1. intermetallic Ir2CoNi in I-4m2, tetragonal: HSE06 hybrid DFT calculated VBM–CBM gap 0.0 eV
2. calcium copper aluminum germanide (Ca3CuAl3Ge2) in P-62m, hexagonal: r2SCAN meta-GGA ρ(300 K) 30 uOhm cm
3. titanium cobalt antimonide in P4/nmm, tetragonal: HSE06 hybrid DFT C44 52.37 GPa, Poisson's ratio (Voigt–Reuss–Hill average) 0.302, longitudinal acoustic velocity (polycrystalline average) 5.603 km s⁻¹, aggregate shear-wave velocity VS 2.985 km s⁻¹, θD from the mean sound velocity 395.5 K; vs measured: TiCoSb (F-43m): Debye temperature 416 K (polycrystal, from elastic constants, from speeds of sound); TiCoSb (half-Heusler, F-43m): longitudinal speed of sound 5.691 km/s (ceramic), transverse speed of sound 3.23 km/s (ceramic)
4. intermetallic TaCu in P-6m2, hexagonal: TM ΔHf 0.3 eV per atom
5. magnesium zinc scandium oxide (MgZn2Sc2O6) in R3m, rhombohedral, at the lattice parameters of MgZn2In2O6: HSE06 hybrid DFT calculated VBM–CBM gap 4.0 eV
6. HfBaN2O8 in C2/m, monoclinic: SevenNet-0+D3(BJ) (machine-learned potential) bulk modulus 53 GPa
7. beryllium telluride in P4_2/mnm, tetragonal: r2SCAN+D4 static relative permittivity 8
8. TaNbCN in P-6m2: WC density of states within about 0.2 eV of the Fermi energy 0.499 states/eV per atom
9. Zn2MgSeTe2 in Imm2, orthorhombic, strained +4.5% in shear between [100] and [010]: r2SCAN meta-GGA (remark: without LO-TO splitting) highest optical phonon frequency at Γ 272 1/cm
10. magnesium scandium oxide (MgSc2O) in R-3m, rhombohedral: MACE-MPA-0 (machine-learned potential) C44 36.79 GPa, Poisson's ratio (Voigt–Reuss–Hill average) 0.244, longitudinal acoustic velocity (polycrystalline average) 6.797 km s⁻¹, aggregate shear-wave velocity VS 3.953 km s⁻¹, θD from the mean sound velocity 506.0 K
11. cubic germanium telluride in Fm-3m, cubic: r2SCAN+rVV10 E − E(R3m) 25.08 meV atom⁻¹
12. intermetallic AuCu5 in P-62m, hexagonal, at the lattice parameters of AuZn5: HSE06 hybrid DFT (remark: without LO-TO splitting) highest optical phonon frequency at Γ 151 1/cm
13. strontium silver zinc silicide (SrAgZn2Si2) in P-3m1, trigonal: HSE06 hybrid DFT calculated VBM–CBM gap 0.0 eV
14. kesterite CZTSe: DFT (PBEsol) mean atomic volume 23 Å3/atom; vs measured: Cu2ZnSnSe4 (I-42m): volume 22.93 Å³/atom (diffraction)
15. intermetallic MoRu in Pm-3m, cubic: HSE12 density of states within about 0.2 eV of the Fermi energy 0.626 states/eV per atom, spin polarisation near the Fermi level 43.93 %, largest atomic spin magnetic moment 0.805 μ_B
16. intermetallic LuPt2Al3 in P6/mmm, hexagonal: HSE06 hybrid DFT mean atomic volume 17 Å3/atom
17. BiNbO4 in Cm: MACE-MPA-0 (machine-learned potential) lowest optical phonon frequency at Γ (imaginary shown as negative) 34.78 1/cm
18. lithium copper sulfide (LiCuS) in P-6m2, hexagonal: PET-OMat-S (machine-learned potential) (remark: without LO-TO splitting) highest optical phonon frequency at Γ 304 1/cm
19. Cu2ScInO2Te2 in P4mm, tetragonal, external pressure of 15 GPa: DFT-LDA density of states within about 0.2 eV of the Fermi energy 0.198 states/eV per atom
20. CaSc2Se4 in I422: optB88-vdW electron effective mass m* 1.06 m_e
21. B3 beryllium selenide, strained +1.5% in shear between [001] and [110]: PET-OMat-S (machine-learned potential) Tr(κL)/3 at 300 K 106.3 W m⁻¹ K⁻¹, average κL at 300 K (isotopically pure) 260.6 W m⁻¹ K⁻¹
22. Sc2RuAl in Fm-3m: MS2 mean atomic volume 18 Å3/atom
23. tantalum titanium nitride (TaTiN) in P-3m1, trigonal: r2SCAN meta-GGA mean atomic volume 13 Å3/atom
24. K2MnCl4Br2 in I4/mmm, -1.2% biaxial strain in the (001) plane: r2SCAN+rVV10 total magnetic moment per atom 0.3 μ_B/atom
25. intermetallic SrMgLa2 in Fm-3m, cubic: optB88-vdW lowest optical phonon frequency at Γ (imaginary shown as negative) 90.12 1/cm
26. RbKSc2S4 in P-6m2: DFT (PBEsol) mh* (harmonic average over directions) 0.556 m_e, Hill shear modulus 32.53 GPa, Young's modulus E in the Hill approximation 80.78 GPa, C11 96.04 GPa, C12 32.16 GPa
27. BAlNP in Pmc2_1, orthorhombic: HSE06 hybrid DFT calculated VBM–CBM gap 0.0 eV
28. magnesium scandium carbide (Mg2Sc6C) in Fm-3m, cubic: HISS lowest optical phonon frequency at Γ (imaginary shown as negative) 47.51 1/cm
29. calcium metaniobate in C2/m, monoclinic: HSE06 hybrid DFT bulk modulus 102 GPa
30. As2Se2IBr in Pm: r2SCAN+D3(BJ) theoretical density 4.994 g/cm³, average nearest-neighbor distance 2.619 Å, average distance from Br to its 3 nearest neighbors 2.920 Å, average distance from I to its 3 nearest neighbors 3.043 Å
31. HgRb2GeSe4 in I-42m, tetragonal, -1.5% biaxial strain parallel to (100), zero out-of-plane strain: DFT (PBEsol) ΔE vs. the undeformed cell 2.557 meV atom⁻¹, average in-plane stress (tensile positive) -0.977 GPa
32. YCN2F in Cmcm, orthorhombic: DFT (PBEsol) (remark: without LO-TO splitting) highest optical phonon frequency at Γ 2104 1/cm